Sn$_{2}$CuAg (space group #156) by PBEsol → formation enthalpy -0.04 eV/atom
rock salt InSb, ε_[111] = -1%, uniaxial by PBE (remark: doubtful: the k-mesh, or the interpolation on it, may be too coarse) → DOS within ~0.2 eV of E$_{F}$ 0.613 states/eV per atom, Fermi-surface average of v$_{F}$ 10.02 10⁵ m/s
C15 Fe$_{2}$Zr by PBEsol → net spin moment 1.02 μB/atom [experimental value: saturation moment per atom 1.03 μB (MgCu2 type)]
cubic AlN (space group #216), -1% (111) biaxial strain by GW (G0W0@PBE) → calculated electronic band gap 4.72 eV [experimental value: unstrained AlN (zincblende, F-43m): band gap 5.34 eV]
Al$_{9}$CrCa (space group #194) by PBE → mean atomic volume 18.4 Å3/atom
Nb6CN2 (space group P-3m1), -2% biaxial strain in the (0001) plane by MACE-MPA-0 (machine-learned potential) → E$_{strained}$ − E$_{unstrained}$ 13.73 meV per atom, average in-plane stress (σ$_{xx}$ + σ$_{yy}$)/2 (tensile > 0) -8.017 GPa
C38-type AlMnGe by PBEsol → formation enthalpy -0.23 eV/atom
ordered Mg$_{0.2}$Zn$_{0.8}$O (space group #160) by BLYP (remark: doubtful: it includes the strain energy of another functional's geometry) → formation enthalpy -1.89 eV/atom
beta-cristobalite SiO$_{2}$ (space group #227), ε_[111] = +1.2%, uniaxial by non-SCC DFTB (tight binding) → lowest q = 0 optical phonon frequency ν$_{opt}$ (minus sign if imaginary) -105.3 cm^-1
Ga$_{3}$Ni$_{5}$ (space group #65), ε_[100] = +2%, uniaxial by PBE → DOS within ~0.2 eV of E$_{F}$ 0.472 states/eV per atom, E$_{strained}$ − E$_{unstrained}$ 1.202 meV per atom, uniaxial stress σ (positive in tension) 1.890 GPa
CaIn2Si2 (space group P4mm) by AM05 (remark: doubtful) → DOS within ~0.2 eV of E$_{F}$ 0.164 states/eV per atom
beta-GaS (space group #194), +1.5% (0001) biaxial strain by HSE06@PBE → calculated smallest direct gap 2.152 eV [experimental value: unstrained GaS (P63/mmc): smallest direct gap 2.79 eV (powder, diffuse reflectance)]